Calculated properties

CaCP2 (space group R-3m, #166) by GLLB-SC → electron effective mass 0.89 electron masses
rock salt calcium sulphide (space group Fm-3m, #225), external pressure of 3 GPa by r2SCAN → electron effective mass 0.39 electron masses
BeZnS2 (space group P-4m2, #115), uniaxial ε_[100] = -3.6%, ε⊥ = 0 by LDA → electron effective mass 0.38 electron masses
antifluorite rubidium telluride by PBE+D3(BJ) → electron effective mass 0.29 electron masses
AlBP2 (space group P3m1) by RPBE → electron effective mass 0.30 electron masses
B2 potassium iodide by r2SCAN → electron effective mass 0.31 electron masses; vs expt.: KI (phase not stated): electron mass = 0.536 m_e (polaron mass, at 5 K or lower, cyclotron resonance)
CsO3Cl (space group R3m, #160), constrained to the RbO3Cl lattice by MS2 → electron effective mass 1.21 electron masses
HfNiGe (space group F-43m, #216), -1.2% biaxial strain parallel to (001) by PBE (remark: doubtful) → electron effective mass 0.65 electron masses
Cu2O (space group Pn-3m), +1% biaxial strain in the (001) plane by PBE+D3 → electron effective mass 0.95 electron masses; vs expt.: unstrained Cu2O (Pn-3m): electron mass = 0.96 m_e
K2BrCl (space group P4/mmm) by PBEsol → electron effective mass 0.40 electron masses
AlB3N4 (space group P-43m, #215) by PBE → electron effective mass 0.41 electron masses
perovskite potassium trifluorozincate by PBEsol → electron effective mass 0.44 electron masses
half-Heusler TiNiSi, uniaxially strained by +2.4% along [001] by LDA (remark: doubtful) → electron effective mass 0.90 electron masses
wurtzite AlN (space group P63mc), -2% biaxial strain in the (0001) plane by LDA → electron effective mass 0.34 electron masses
KYSe2 (space group R-3m), on the lattice of KYS2 by LDA → electron effective mass 0.39 electron masses
KBr (space group Fm-3m), on the lattice of RbBr by r2SCAN → electron effective mass 0.42 electron masses; vs expt.: unstrained KBr (Fm-3m): electron mass = 0.7 m_e (polaron mass, low temperature, cyclotron resonance)
fluorite CdF2 (space group Fm-3m), +1.6% biaxial strain in the (001) plane by LDA → electron effective mass 0.36 electron masses; vs expt.: unstrained CdF2 (Fm-3m): electron mass = 0.4 m_e
rock-salt SrTe (space group Fm-3m), +0.8% biaxial strain in the (001) plane by LDA (VWN) (remark: doubtful) → electron effective mass 0.34 electron masses
GaInP2 (space group P3m1) by PBEsol+D3 → electron effective mass 0.09 electron masses; vs expt.: GaInP2 (alloy, F-43m): electron mass = 0.092 m_e (film, optically detected cyclotron resonance)
cubic cadmium(II) sulfide (space group F-43m, #216), -1.2% biaxial strain parallel to (001) by GLLB-SC → electron effective mass 0.17 electron masses; vs expt.: unstrained CdS (P63mc): electron mass = 0.2 m_e (0 K)
HfSiC2 (space group R3m, #160) by PBEsol (remark: doubtful) → electron effective mass 0.46 electron masses
CdSb2O6 (space group P-31m, #162), constrained to the PbSb2O6 lattice by PBEsol → electron effective mass 0.21 electron masses
dolomite CaMgC2O6 (space group R-3), at 9 GPa by PBE → electron effective mass 2.07 electron masses
B1 sodium bromide by PBE → electron effective mass 0.32 electron masses
Al3PAs2 (space group P3m1, #156) by LDA → electron effective mass 0.32 electron masses
β-silicon carbide, uniaxially strained by -2% along [110] by WC → electron effective mass 0.29 electron masses; vs expt.: unstrained SiC (3C, F-43m): electron mass = 0.32 m_e (conductivity)
K2PdBr4 (potassium tetrabromopalladate) (space group P4/mmm, #123), uniaxial ε_[001] = +3%, ε⊥ = 0 by LDA → electron effective mass 0.64 electron masses
B2PSb (space group R3m), +3% uniaxial strain along [0001] by r²SCAN+D4 → electron effective mass 0.31 electron masses
cubic strontium fluoride (space group Fm-3m, #225) by PBEsol → electron effective mass 0.51 electron masses
ringwoodite (magnesium orthosilicate) by RPBE → electron effective mass 0.37 electron masses
AlSb (space group F-43m) by PBE (remark: doubtful) → electron effective mass 0.17 electron masses; vs expt.: electron mass = 0.3 m_e (optical)
ZnO (zinc(II) oxide), +0.75% biaxial strain parallel to (0001) by LDA → electron effective mass 0.17 electron masses; vs expt.: unstrained ZnO (hexagonal, P63mc): electron mass = 0.27 m_e (300 K)